Formula & Space group & Case & Method & Remark & Result & experiment \\
\hline
Cl$_6$GeRbSc & P312, No. 149 & -2.25% biaxial strain in the (10-10) plane & GAM & - & volume 31.3 Å³ per atom & - \\
ordered In$_{0.5}$Al$_{0.5}$N & Pmn2$_1$, No. 31 & - & HLE16 & - & calculated VBM–CBM gap 1.78 eV & In0.5Al0.5N (alloy, wurtzite, P63mc): optical gap = 2.56 eV (film, sputtered on sapphire, degenerate n-type 10^20-10^21 cm-3, Burstein-Moss shifted) \\
Ga$_4$O$_7$Sr & C2/c, No. 15 & - & HSE06 hybrid DFT & doubtful: it includes the strain energy of another functional's geometry & formation enthalpy -2.19 eV/atom & - \\
AlAs$_3$Ga$_2$ & I$\bar{4}$m2, No. 119 & +2% biaxial strain in the (001) plane & N12 & - & elastic strain energy 5.944 meV/atom; average in-plane stress (tensile positive) 2.197 GPa & - \\
MnTe & Cmc2$_1$, No. 36 & - & vdW-DF-C09 & - & largest atomic spin magnetic moment 4.197 μB & MnTe (P63/mmc): ordered moment = 4.62 μB (for Mn, at 2 K, by neutron diffraction, on a single crystal) \\
Al$_2$AsGaP$_2$ & Cm, No. 8 & - & r2SCAN meta-GGA & - & density ρ 3.404 g/cc; average nearest-neighbor distance 2.379 Å; lattice constant a 12.98 Å; lattice parameter b 3.913 Å; cell parameter along the c axis 5.533 Å; lattice parameter β (conventional cell) 115.2 ° & - \\
RuTi & Cmmm, No. 65 & - & r2SCAN+rVV10 & - & calculated VBM–CBM gap 0.00 eV & RuTi (B2, Pm-3m): band gap = 0 eV (a metal, no gap) \\
Ni$_4$ScZn & F$\bar{4}$3m, No. 216 & - & SevenNet-0 (machine-learned potential) & - & lowest zone-centre optic mode frequency (negative when imaginary) 85.80 cm^-1 & - \\
Hf$_3$O$_8$Si & Immm, No. 71 & - & HSE06 hybrid DFT & doubtful: it includes the strain energy of another functional's geometry & enthalpy of mixing ΔH$_{mix}$ from the P42/mnm end members SiO$_2$ and HfO$_2$ 116.7 meV/atom & - \\
SiGe3N4O2 & P1 & - & GGA-PBEsol & doubtful & hole conductivity effective mass (directional harmonic mean) 2.555 m_e & - \\
Cd2Mg3SSe4 & R3m & - & r2SCAN+rVV10 & - & calculated VBM–CBM gap 1.87 eV & - \\
B19′ PdTi & - & - & v2-sregTM & - & DOS within ~0.2 eV of E$_F$ 1.047 states/eV per atom; avg. Fermi velocity v$_F$ 3.032 10⁵ m/s & - \\
ordered VGe$_{0.75}$Sn$_{0.25}$ & R3m, No. 160 & - & PET-OMat-S (machine-learned potential) & - & formation enthalpy 0.07 eV/atom & - \\
HfRe3S6Te2 & P3m1 & - & r2SCAN+D3(BJ) & - & volume 20.5 Å³ per atom & - \\
PbVZr & I4/mmm, No. 139 & - & HSE06 hybrid DFT & - & DOS within ~0.2 eV of E$_F$ 0.443 states/eV per atom; shear modulus (VRH average) 49.74 GPa; Young's modulus (Voigt–Reuss–Hill average) 132.3 GPa; C11 147.6 GPa; C12 120.1 GPa; C13 111.0 GPa & - \\
B1 CTa & - & -1.5% biaxial strain in the (110) plane, other dimensions held & AM05 & - & lowest zone-centre optic mode frequency (negative when imaginary) 600.1 cm^-1 & - \\
ZrMoS3Te & P3m1 & - & BEEF-vdW & doubtful & formation enthalpy -0.86 eV/atom & - \\
AsCuNa$_2$ & Cmcm, No. 63 & +1% uniaxial strain along [001] & GGA-PBEsol & without LO-TO splitting & top zone-centre optical mode 297 cm^-1 & - \\
Cu$_2$LuO$_4$ & I4$_1$/a, No. 88 & - & HISS & - & volume 10.5 Å³ per atom & - \\
Mo$_5$Ta & P2/m, No. 10 & - & MACE-MPA-0 (machine-learned potential) & - & volume 16.1 Å³ per atom & - \\
CoIrNi$_2$Si$_2$ & P4mm, No. 99 & - & HSE06 hybrid DFT & - & calculated VBM–CBM gap 0.00 eV & - \\
AlCuIr$_2$ & Fm$\bar{3}$m, No. 225 & - & DFT-LDA & - & DOS within ~0.2 eV of E$_F$ 0.941 states/eV per atom; avg. Fermi velocity v$_F$ 3.844 10⁵ m/s; shear modulus (VRH average) 113.4 GPa; Young's modulus (Voigt–Reuss–Hill average) 298.5 GPa; C11 359.1 GPa; C12 225.8 GPa & - \\
BaLaAg2Sn2 & P-3m1 & - & GGA-PBEsol & - & density ρ 7.180 g/cc; average nearest-neighbor distance 3.036 Å; lattice constant a 4.879 Å; cell parameter along the c axis 8.183 Å; average Ag-site bond length (3 nearest neighbors) 2.818 Å & - \\
HfIn$_3$Sc$_2$ & P4/mmm, No. 123 & - & PET-OMAD-S (machine-learned potential) & - & bulk elastic modulus 79 GPa & - \\